Computed values

N12-SX run on In5N2P3 in R3m finished: theoretical band gap = 0.0 eV
LDA run on hexagonal CsPbCO3F in P-6m2, No. 187, (0001) biaxial strain, ε = +1.5% finished: theoretical band gap = 3.4 eV [expt.: unstrained CsPbCO3F (P-6m2): band gap = 4.1 eV (experimental value quoted from Tran et al. 2014)]
HSE06 run on monoclinic Rb2Zn2OSe2 in C2/m, No. 12, +2% [100] uniaxial strain, lateral dimensions fixed finished: theoretical band gap = 2.9 eV
HSE06 run on rhombohedral Pb2CdSnSe4 in R3m, No. 160, +1.6% [0001] uniaxial strain, lateral dimensions fixed finished: theoretical band gap = 0.8 eV
DD-RSH-CAM run on half-Heusler TaPtGa, uniaxially strained by +2% along [110] finished: theoretical band gap = 1.1 eV
HSE06 run on tetragonal Li2TlGaTe4 in I-4, No. 82 finished: theoretical band gap = 1.7 eV
HSE06 run on 2-manganese tetraphosphide finished: theoretical band gap = 1.6 eV [expt.: MnP4 (monoclinic 8-layer (8L), C2/c): band gap = 0.28 eV (single crystal, thermal gap, twice the resistivity activation energy, resistivity vs temperature)]
HSE12s run on TaMoW6 in Cmmm finished: theoretical band gap = 0.0 eV
HISS run on CaPdAu4 in F-43m finished: theoretical band gap = 0.0 eV
HSE06 run on B4Al3NP6 in R3m finished: theoretical band gap = 0.5 eV
RS-DDH run on tetragonal Cs2AgCl7 in I4/mmm, No. 139 finished: theoretical band gap = 2.2 eV
HSE06 run on YWN3 in R3c, -3% uniaxial strain along [11-20], other dimensions held finished: theoretical band gap = 2.5 eV
r2SCAN+SOC run on monoclinic NiPtPd8Bi2 in C2/m, No. 12, at 4.5 gigapascals finished: theoretical band gap = 0.0 eV
vdW-DF2 run on trigonal In2GaTe3 in P-3m1, No. 164, (0001) biaxial strain, ε = -2% finished: theoretical band gap = 0.0 eV
DD-PBE0 run on tetragonal Mg4ZnO5 in I4/m, No. 87, (100) biaxial strain, ε = +1.5% finished: theoretical band gap = 6.1 eV
HSE06 run on TiSnS4 in I-4 finished: theoretical band gap = 1.9 eV